compound & symmetry & case & functional & remark & result & experimental value \\
\hline
CaLa$_{2}$TiO$_{6}$(111) slab & P2$_{1}$/c & - & r2SCAN+rVV10 & - & E$_{surf}$ 1.17 J m-2 & - \\
double perovskite Ca$_{2}$FeWO$_{6}$ & - & - & r2SCANh & - & cell volume per atom 11.7 Å³ per atom & - \\
Ta$_{3}$Os$_{2}$(103) slab & I4/mmm & - & r²SCAN & - & E$_{vac}$ − E$_{F}$ 3.95 eV & - \\
orthorhombic CsCu$_{5}$S$_{3}$ & - & - & r²SCAN & - & cell volume per atom 18.7 Å³ per atom & volume 18.95 Å³/atom (diffraction) \\
Cu$_{2}$MoBr$_{6}$(001) slab & C2/m & - & r2SCAN+rVV10 & - & E$_{vac}$ − E$_{F}$ 5.73 eV & - \\
YMgIn & P$\bar{6}$2m & - & r2SCAN, from the Fermi surface & - & directionally averaged Drude plasma energy 1.70 eV & - \\
Cu$_{7}$Mn$_{11}$O$_{24}$ & P1 & - & r²SCAN & the magnetic order is undecided & magnetization M 0.14 μ_B/atom & - \\
Ba8Ta7O24 & P3m1 & - & r²SCAN & - & magnetization M 0.00 μ_B/atom & - \\
YSb3Se6 & P21/m & - & r2SCAN+rVV10 & - & mass per unit volume 5.73 g/cm³; ΔE vs. competing phases 46 meV atom⁻¹; cohesive energy of the solid 3.61 eV/atom & - \\
Bi$_{2}$Te$_{3}$ (bismuth telluride) & R$\bar{3}$m & (0001) surface & r2SCAN+D3 & - & semilocal ionisation potential IP = E$_{vac}$ − E$_{V}$ 5.16 eV; semilocal EA 4.44 eV & Bi2Te3 (R-3m): ionisation energy 5.3 eV (photoemission threshold), electron affinity 5.2 eV \\
Cu$_{2}$MgSiSe$_{3}$S & Pmn2$_{1}$ & - & r²SCAN & - & enthalpy of formation -0.70 eV/atom & - \\
MnN (manganese mononitride) & R3m & (0001) surface & the study of adsorption in HSE06+D4 (starting from r2SCAN's structures) & - & ΔE_H* (HSE06+D4) -1.57 eV & - \\
K2HgSnSe4 & I-42m & - & r2SCAN+rVV10 & - & mass per unit volume 5.27 g/cm³; ΔE vs. competing phases -27 meV atom⁻¹; cohesive energy of the solid 2.97 eV/atom & K2HgSnSe4 (tetragonal): density 5.237 g/cm³ (calculated from X-ray cell) \\
Ca$_{12}$Bi$_{7}$Ge$_{12}$SbO$_{48}$ & R3 & non-spin-polarized & r2SCANh & - & cell volume per atom 13.5 Å³ per atom & - \\
CaLaGaMoO$_{6}$ & Pc & - & r2SCAN+U & - & modulus of rigidity (G) 76 GPa; elastic modulus 201 GPa & - \\
Ba2ZnAs2 & Ibam & neutral Zn vacancy, Zn-rich & r2SCAN+rVV10 & - & E$_{form}$ 1.56 eV & - \\
Zr$_{6}$PtPb$_{2}$ & P$\bar{6}$2m & - & r²SCAN & - & γ (most stable face and termination) 1.32 J m-2; work function of the most stable termination of the lowest-energy surface 4.16 eV & - \\
AgZn2InS4 & I-42m & - & r²SCAN & - & mass per unit volume 4.56 g/cm³; ΔE vs. competing phases 18 meV atom⁻¹; cohesive energy of the solid 3.26 eV/atom & - \\
NaPr$_{2}$MnTi$_{2}$O$_{9}$(001) slab & P1 & - & r2SCAN+U & - & H adsorption energy at an anion site -1.13 eV & - \\
Ba$_{6}$NpO$_{8}$ & Fm$\bar{3}$m & - & HSE & - & calculated smallest direct gap 2.54 eV & - \\
AsO$_{2}$ (arsenic dioxide) & Pnma & - & r2SCAN+rVV10 & - & static relative permittivity 9.6 & - \\
eta-Zr$_{4}$Pd$_{2}$O(100) slab & - & - & GGA-PBEsol & - & E$_{surf}$ 1.92 J m-2 & - \\
Ca$_{2}$BiGaO$_{6}$ & P2$_{1}$/c & - & HSE & - & calculated band-gap energy 2.75 eV & - \\
SrSI & C2/m & $\mathrm{P_{S}}$ center & the study of a defect (r2SCAN+rVV10, against HSE06's band edges) & - & energy of formation of the defect with the Fermi energy at the gap centre, in the growth limit that favours it 3.79 eV & - \\